Compound  Space group  Case  Method  Remark  Result  experimental value
Sn3HfO8  Cmmm  Al atom occupying a Sn lattice site (AlSn) (site 1 of 2), 1-in-6 replacement  DFT (PBE)  doubtful: the cell isn't fully relaxed  net spin magnetization integrated over the cell 0.003 Bohr magnetons; maximum site-projected spin moment 0.000 Bohr magnetons  -
AlScY2N4  R-3m  -  DFT (PBE)  -  hole conductivity effective mass (directional harmonic mean) 0.406 m_0; VRH shear modulus G 102.8 GPa; Young's modulus (Voigt–Reuss–Hill average) 259.0 GPa; C11 324.6 GPa; C12 122.2 GPa  -
Ga2InAlP4  I-42m  -  HSE06@PBE  -  calculated largest gap near EF 2.291 eV; calculated gap between the highest occupied and lowest unoccupied levels 2.291 eV  -
Al3P2As  I-4m2  Ti atom occupying an Al lattice site (TiAl) (next to 4 P), 1-in-15 replacement  AM05  -  calculated largest gap near EF 1.202 eV; calculated gap between the highest occupied and lowest unoccupied levels 0.000 eV  -
cotunnite (lead chloride)  Pnma  (010) face, 6.7 Å slab  DFT (PBEsol)  -  average nearest-neighbor distance 2.796 Å; vertical distance between the film's topmost and bottommost nuclei 7.001 Å; minimum atomic pair distance r_min 2.681 Å  -
WIrO5  Pm  -  DFT (PBE)  -  calculated E_gap 0.00 eV  -
indium monosulfide  R3m  -  PBE+D3(BJ)  -  lattice parameter along the a axis 3.886 Å; lattice parameter c 24.06 Å; volumetric mass density 4.651 g cm⁻³; average nearest-neighbor distance 2.536 Å; mean interlayer distance 8.021 Å  InS (Pnnm): density 5.18 g/cm³
hP12-tungsten diboride  P63/mmc  -  r2SCAN meta-GGA  -  lattice parameter along the a axis 3.015 Å; lattice parameter c 13.96 Å  a = 2.984, c = 13.886 Å (polycrystal, powder XRD)
GaIn2Sc3N6(010) surface  C2/m  14.4 Å slab  HSE06 hybrid DFT  -  calculated E_gap 1.66 eV  -
AlIn6P2As5  P1  neutral In vacancy (VIn) (site 6 of 6), 28 atoms/cell  r²SCAN+rVV10  doubtful: the moment doesn't fit the electron count, so bands are partly filled on this k-mesh  calculated largest gap near EF 0.535 eV; calculated gap between the highest occupied and lowest unoccupied levels 0.000 eV  -
Co3NiSi8  Pmmm  neutral Co vacancy (site 1 of 2), 24-atom cell, from the pure elements  DFT (PBE)  -  E_f 2.52 eV  -
Al4AsP3  P-43m  -  PBEsol+D3  -  electron band mass 0.29 m_0  -
Zr4CN3  Pmmm  neutral N vacancy (site 1 of 2), 32-atom cell, from the pure elements  MACE-MPA-0 (machine-learned potential)  -  E_f 3.24 eV  -
orthorhombic LaTiO3  Pnma  (001) surface, 8.3 Å film  DFT (PBEsol)  -  work function 2.69 eV  -
CdMnTe2  P-3m1  -  DFT (PBEsol)  -  lowest optical phonon frequency at Γ (imaginary shown as negative) 70.18 cm^-1  -
SnCu6Si  Pmm2  -  rSCAN  -  density of electronic states g(E) within roughly 0.4 eV on either side of the Fermi level 0.243 states/eV per atom  -